First-principles data

HSE06 hybrid DFT predicts that a two-dimensional crystal of AsMnSe₄ has a largest on-site spin moment of 3.368 Bohr magnetons.

r2SCAN meta-GGA predicts that Mg at the Ga position (MgGa) (site 1 of 2) in Al₂Ga₂InSb₅ in Cm, monoclinic (on 1 of 6 sublattice sites) has a theoretical width of the largest electronic gap close to E_F of 0.975 eV and a theoretical ε(lowest unoccupied) − ε(highest occupied) of 0.000 eV.

r2SCAN meta-GGA gives a neutral Ni vacancy defect (VNi) (site 4 of 9) in Co₃Fe₃Ni₉Pd in Pm, monoclinic (32 atoms/cell) a DOS within ~0.4 eV of E_F of 0.788 states/eV per atom, a spin polarisation near the Fermi level of -65.92 %, a net spin magnetization integrated over the cell of 41.66 Bohr magnetons and a largest on-site spin moment of 3.145 Bohr magnetons.

OFR2 gives In6GaBi2 in C2/m a DOS within ~0.2 eV of E_F of 0.424 states/eV per atom.

DFT (PBEsol) gives LaPSc in I4/mmm, tetragonal a DOS within ~0.2 eV of E_F of 1.348 states/eV per atom.

HSE06 hybrid DFT gives Co at the Ru position (CoRu) in OsP₄Ru in P2/m, monoclinic (on 1 of 8 sublattice sites) a cell parameter a of 5.074 angstrom, a lattice constant b of 2.888 angstrom, a c of 5.871 angstrom, an average nearest-neighbor distance at the 6-coordinate dopant site of 2.301 angstrom and a ΔV_atom/V_atom of -0.470 %.

r²SCAN+D3(BJ)-ATM gives Al₂CuRu₃ (101̄0) in P3̄m1, trigonal (14.5 Å thick film) (remark: doubtful: it includes the strain energy of another functional's geometry) a specific surface energy of 2.62 J/m².

HSE06 hybrid DFT predicts that CuGaZr (010) in Pnma, orthorhombic (4.1 Å thick film) has a vacuum work function of 4.36 eV.

HSE12s gives Au₄MgTi (110) in P4/mmm, tetragonal (9.6 Å thick film) (remark: doubtful: it includes the strain energy of another functional's geometry) a specific surface energy of 1.09 J/m².

SCAN0 gives MgTa2S4 in Imm2 (remark: doubtful) a theoretical width of the largest electronic gap close to E_F of 1.300 eV and a theoretical ε(lowest unoccupied) − ε(highest occupied) of 1.300 eV.

DFT-LDA predicts that a neutral Ag vacancy defect (VAg) in AgF₆Te in Fm3̄m, cubic (32-atom supercell, referenced to the pure elements) (remark: doubtful: it includes the strain energy of another functional's geometry) has an E_form of 1.06 eV.

PET-OMAD-S (machine-learned potential) predicts that a neutral Ge vacancy defect (VGe) (site 2 of 7) in Ge₁₃Sn in Imm2, orthorhombic (28-site supercell, μ_Ge at the Ge-rich limit) has an E_form of 1.53 eV.

MS1 gives Heusler GaNbNi₂ (110) (4.2 Å thick film) a vacuum work function of 4.56 eV.

DFT (PBEsol) predicts that a neutral Fe vacancy (next to 2 Co, 6 Ni and 4 Pt) in Fe2Co2PtNi3 in Pmm2 (32-atom cell) has a DOS within ~0.4 eV of E_F of 0.948 states/eV per atom, a spin polarisation near the Fermi level of -40.25 %, a net spin magnetization integrated over the cell of 41.41 Bohr magnetons and a largest on-site spin moment of 2.910 Bohr magnetons.

DFT (PBEsol) predicts that Au₃In₂Pd₄ in C2/m, monoclinic has a bulk modulus B of 165 GPa.

MACE-MPA-0 (machine-learned potential) predicts that Ge₂Ir₂La (100) in P4/nmm, tetragonal (8.5 Å thick film) has a specific surface energy of 1.22 J/m².

LDA+U+SOC predicts that ErKTe₂ (112̄0) in R3̄m, rhombohedral (4.4 Å thick film) has a magnetization M of 0.71 μB per atom.

r²SCAN+D3(BJ) gives Au substituting for In in Bi2Te3-type In2Te3 in R-3m (7.14% Au) a cell parameter a of 4.246 angstrom, a c of 29.34 angstrom, an average nearest-neighbor distance at the 6-coordinate dopant site of 2.845 angstrom and a ΔV_atom/V_atom of -1.017 %.

r²SCAN+rVV10 gives CuHfTi (110) in P4/nmm, tetragonal (10.8 Å thick film) a DOS within ~0.2 eV of E_F of 0.979 states/eV per atom.

DFT (PBEsol) predicts that Si substituting for Ni in Ni3In in Pm-3m (1 in 24) (remark: doubtful) has a net spin magnetization integrated over the cell of 0.004 Bohr magnetons.

mBEEF gives a neutral As vacancy defect (VAs) in AsScSe in I4/mmm, tetragonal (30-atom supercell, referenced to the pure elements) (remark: doubtful: it includes the strain energy of another functional's geometry) an E_form of 0.71 eV.

When AlHf (Cmcm) is measured, the formation enthalpy is -79.79 kJ/mol (direct synthesis calorimetry). r2SCAN meta-GGA gives CrB-type AlHf a heat of formation of -0.45 eV per atom.

DFT (PBEsol) gives Ge₄Pd₃ (112̄0) in R3̄m, rhombohedral (7.9 Å thick film) a vacuum work function of 4.66 eV.

r2SCAN meta-GGA gives the (010) surface of Ga2O3 in Pbcn (5.0 Å film) an ionization potential of 6.76 eV.

HSE06 hybrid DFT predicts that a neutral Al vacancy defect (VAl) (site 5 of 5) in Al₅In₃N₇P in P3m1, trigonal (48 atoms/cell) has a DOS within ~0.4 eV of E_F of 0.072 states/eV per atom.

r²SCAN+rVV10 gives CuF₆MgNa (112̄0) in P312, trigonal (10.3 Å thick film) (remark: doubtful: the run may have ended in a false, metastable or unconverged electronic or spin state) a specific surface energy of 0.95 J/m².

DFT (PBEsol) predicts that K₂NbO₄Rb (100) in I4̄2m, tetragonal (14.8 Å thick film) has a specific surface energy of 0.41 J/m².

r2SCAN meta-GGA predicts that Al₃CuNi in R3m, rhombohedral has a cell parameter a of 2.760 angstrom and a c of 30.46 angstrom.

DFT-LDA gives Ir₂NbRu in P4/mmm, tetragonal a DOS within ~0.4 eV of E_F of 0.701 states/eV per atom.

HSE06 hybrid DFT predicts that a neutral native Ag interstitial (Agᵢ) in Ag₇Sn in Fm3̄m, cubic (32 atoms/cell) (remark: doubtful) has a DOS within ~0.4 eV of E_F of 0.252 states/eV per atom.

r2SCAN meta-GGA gives a neutral O vacancy defect (VO) (next to 2 Co, 1 Fe and 1 Ni) in CoFeNiO₄ in Imma, orthorhombic (28 atoms/cell) a largest on-site spin moment of 3.778 Bohr magnetons.

HSE06+D3(BJ) gives a two-dimensional crystal of AlGaSe₃ in C2/m, monoclinic (1-layer) an electron affinity (EA) of 4.18 eV.